{"compound": "tetragonal Ti2VCu", "space_group": "P4_2/mmc, #131", "method": "BEEF-vdW", "E_f [eV/atom]": 0.01}
{"compound": "tetragonal Y2TiRh3", "space_group": "P4/mmm, #123", "system": "on the lattice of Sc2TiRh3", "method": "PBEsol", "resistivity ρ at 300 K [μΩ-cm]": 27.7}
{"compound": "bcc lithium", "method": "HSE12s", "average DOS within approximately ±0.4 eV of the Fermi level [states/eV per atom]": 0.427}
{"compound": "monoclinic Be2Si2P3Bi", "space_group": "C2, #5", "method": "HSE06", "avg. NN distance at the Bi site (4 neighbors) [angstrom]": 2.511}
{"compound": "trigonal Zr2TiMo3N6", "space_group": "P312, #149", "method": "optB86b-vdW", "average DOS within approximately ±0.4 eV of the Fermi level [states/eV per atom]": 0.344}
{"compound": "Cs2RuBr6", "space_group": "Fm-3m", "method": "PBEsol", "lowest q = 0 optical phonon frequency ν_opt (minus sign if imaginary) [cm^-1]": 43.94}
{"compound": "GeO", "space_group": "P213", "method": "PBEsol", "unit cell dimension a [angstrom]": 4.833, "density ρ [g/cm³]": 5.216, "mean nearest-neighbor separation [angstrom]": 1.972}
{"compound": "rhombohedral Na2TaBiO6", "space_group": "R3, #146", "system": "-0.8% biaxial strain in the (0001) plane", "method": "r2SCAN", "εs": 34.7}
{"compound": "tetragonal Ta3V2", "space_group": "I4/mmm, #139", "method": "PET-OMat-S (machine-learned potential)", "E_f [eV/atom]": 0.03}
{"compound": "AgHg2BSe2S2", "space_group": "Pmn21", "method": "r2SCANh", "volume [Å^3/atom]": 22.3}
{"compound": "Ca2InSbO6", "space_group": "C2/m", "system": "-0.8% biaxial strain in the (100) plane", "method": "HSE06", "computed Eg [eV]": 3.91, "expt.": "unstrained Ca2InSbO6 (P21/c): band gap = 4.5 eV (powder, diffuse reflectance)"}
{"compound": "orthorhombic Sr2BeP2", "space_group": "Cmc2_1, #36", "method": "PBEsol", "Debye temperature from elastic wave velocities [K]": 339.3}
{"compound": "rocksaline MgMoN2", "system": "at 12 GPa", "method": "HSE06", "computed Eg [eV]": 1.38}
{"compound": "trigonal RbLi2ScAs2", "space_group": "P-3m1, #164", "system": "on the lattice of RbLi2ScSb2", "method": "SG4", "computed Eg [eV]": 0.63}
{"compound": "orthorhombic Ge2N2O", "space_group": "Cmc2_1, #36", "system": "+2% uniaxial strain along [010]", "method": "PBEsol", "εs": 7.7}
{"compound": "AgHS", "space_group": "Aem2", "system": "+1.5% biaxial strain in the (100) plane, other dimensions held", "method": "HSE06+D3", "remark": "without LO-TO splitting", "maximum zone-center phonon frequency (no LO-TO splitting) [cm^-1]": 2582}
{"compound": "Mg2SeTe", "space_group": "I-42d", "method": "r2SCAN", "remark": "without LO-TO splitting", "maximum zone-center phonon frequency (no LO-TO splitting) [cm^-1]": 305}
{"compound": "cubic ordered AgCl0.75Br0.25", "space_group": "Pm-3m, #221", "method": "AM05", "volume [Å^3/atom]": 21.3}
{"compound": "HfMoS4", "space_group": "Pm", "method": "optB88-vdW", "volume [Å^3/atom]": 19.9}
{"compound": "Sc2RuPd", "space_group": "Fm-3m", "method": "PBEsol", "electron-phonon coupling constant λ": 0.077, "electron mean free path λ (300 K) [nm]": 33.33}
{"compound": "tetragonal Hf2Ir2BiSb", "space_group": "P-4m2, #115", "method": "HSE06", "computed Eg [eV]": 0.86}
{"compound": "trigonal Sn3Ge4C", "space_group": "P3m1, #156", "system": "-1% uniaxial strain along [0001]", "method": "PBEsol+D3(BJ)", "average DOS within approximately ±0.2 eV of the Fermi level [states/eV per atom]": 0.112}
{"compound": "monoclinic SnGe2Se6", "space_group": "C2/c, #15", "method": "r2SCAN", "lowest q = 0 optical phonon frequency ν_opt (minus sign if imaginary) [cm^-1]": 34.68, "ε∞ (isotropic average)": 6.984, "long-wavelength refractive index n∞ averaged over polarisation directions": 2.643}
{"compound": "tetragonal Al3AsSb2", "space_group": "I-4m2, #119", "system": "-1.2% biaxial strain in the (001) plane", "method": "r2SCAN", "strain energy [meV atom⁻¹]": 2.428, "avg. in-plane stress (+ = tension) [GPa]": -1.208}
{"compound": "Cs2ZrSe3", "space_group": "Cmcm", "method": "MACE-MPA-0+D3(BJ) (machine-learned potential)", "volume [Å^3/atom]": 37.1}
{"compound": "trigonal ordered Al0.5In0.5P0.75As0.25", "space_group": "P3m1, #156", "method": "MACE-MPA-0 (machine-learned potential)", "remark": "without LO-TO splitting", "maximum zone-center phonon frequency (no LO-TO splitting) [cm^-1]": 415}
{"compound": "LiC2O2", "space_group": "C2/m", "method": "PBEsol", "E_f [eV/atom]": -1.11}
{"compound": "cubic BaY3Pd", "space_group": "Pm-3m, #221", "method": "PBEsol", "isotropic shear modulus μ (Hill approximation) [GPa]": 20.20, "polycrystalline Young's modulus (Hill) [GPa]": 52.67, "c11 [GPa]": 78.64, "c12 [GPa]": 27.87, "c44 [GPa]": 17.32, "intraband plasma frequency ωp (isotropic average) [eV]": 2.417}
{"compound": "Ba4SnGeSeS7", "space_group": "P1", "method": "r2SCAN", "average electron effective mass [m_e]": 0.55}
{"compound": "monoclinic AgInGa4Te3SSe4", "space_group": "Cm, #8", "method": "PBEsol", "volume [Å^3/atom]": 26.7}
{"compound": "GaAl2P3", "space_group": "Imm2", "system": "-2% uniaxial strain along [100]", "method": "r2SCAN", "lowest q = 0 optical phonon frequency ν_opt (minus sign if imaginary) [cm^-1]": 121.2, "Tr(κL)/3 at 300 K [W m⁻¹ K⁻¹]": 47.64, "Tr(κL)/3 at 300 K with zero isotopic mass variance [W m⁻¹ K⁻¹]": 48.93}
{"compound": "tetragonal KCl2F", "space_group": "P4/mmm, #123", "method": "LDA", "computed Eg [eV]": 1.92}